{"compound": "SiGe", "space_group": "R3̄m", "system": "-1.5% biaxial strain in the (11-20) plane, other dimensions held", "method": "MACE-MPA-0 (machine-learned potential)", "remark": "without LO-TO splitting", "highest-frequency Γ mode without LO–TO splitting [cm⁻¹]": 428, "measured": "Si0.5Ge0.5 (diamond-type random alloy, Fd-3m): highest zone-centre phonon 490 cm⁻¹ (film, 300 K, Raman scattering)"}
{"compound": "Hf₂ZrSnO₈", "space_group": "Pmm2", "method": "MACE-MPA-0 (machine-learned potential)", "remark": "without LO-TO splitting", "highest-frequency Γ mode without LO–TO splitting [cm⁻¹]": 657}
{"compound": "MgHg7S6Se2", "space_group": "P3m1", "method": "PET-MAD-S 1.6 (machine-learned potential)", "remark": "without LO-TO splitting", "highest-frequency Γ mode without LO–TO splitting [cm⁻¹]": 350}
{"compound": "ScN (scandium(III) nitride)", "space_group": "P6₃/mmc", "system": "at 10 GPa", "method": "PET-OMAD-S (machine-learned potential)", "remark": "without LO-TO splitting", "highest-frequency Γ mode without LO–TO splitting [cm⁻¹]": 560, "measured": "ScN (Fm-3m): highest zone-centre phonon 340.7 cm⁻¹ (film, spectroscopic ellipsometry)"}
{"compound": "BaHg", "space_group": "Pm3̄m", "system": "on the lattice of SrHg", "method": "r2SCAN", "remark": "without LO-TO splitting", "highest-frequency Γ mode without LO–TO splitting [cm⁻¹]": 94}
{"compound": "MgCdZn₂O₄", "space_group": "Cm", "method": "SevenNet-0 (machine-learned potential)", "remark": "without LO-TO splitting", "highest-frequency Γ mode without LO–TO splitting [cm⁻¹]": 524}
{"compound": "YCd₃", "space_group": "Fm3̄m", "system": "at 4 GPa", "method": "optB88-vdW", "remark": "without LO-TO splitting", "highest-frequency Γ mode without LO–TO splitting [cm⁻¹]": 163}
{"compound": "HfSi₄C₃Ge₂", "space_group": "I4̄m2", "method": "GFN1-xTB (tight binding)", "remark": "doubtful: it relaxed to a cell whose proportions differ from the given one's by over 8%; without LO-TO splitting", "highest-frequency Γ mode without LO–TO splitting [cm⁻¹]": 689}